formula, symmetry, case, method, remark, result, observed
monoclinic ordered Cd0.75Zn0.25Se, "Cm, no. 8", -, PBEsol, -, incompressibility 53 GPa, -
silicon-I, -, "neutral monovacancy, 32-atom cell, from the pure elements", PBE, -, E_form 3.7 eV, Si (Fd-3m): vacancy formation energy = 3.6 eV (EPR)
tetragonal SnTiPb2O6, "I4mm, no. 107", -, PBE0, -, calculated band gap 4.2 eV, -
isoferroplatinum (FePt3), -, "(111) surface plane, 6.7 Å film", PBEsol, not the ground state, mean nearest-neighbour distance 2.679 angstrom; film thickness t from the outermost nuclear positions 4.413 angstrom; shortest interatomic distance 2.672 angstrom, -
diamond-cubic germanium, -, -, PBEsol, -, volume per atom 23 Å³/atom, "volume = 22.64 Å³/atom (298 K, diffraction)"
Be4Te3Se, P-43m, -, PBEsol, -, average electron effective mass 0.37 m_e, -
orthorhombic Cu3Co2, "Immm, no. 71", -, PBEsol, -, net magnetization 0.6 Bohr magnetons per atom, -
GeSi3, P3m1, -, PBEsol, -, unit-cell parameter a 3.871 angstrom; lattice constant c 6.395 angstrom; calculated density 3.140 g cm⁻³; mean nearest-neighbour distance 2.371 angstrom; closest contact distance among atoms other than hydrogen 2.365 angstrom, -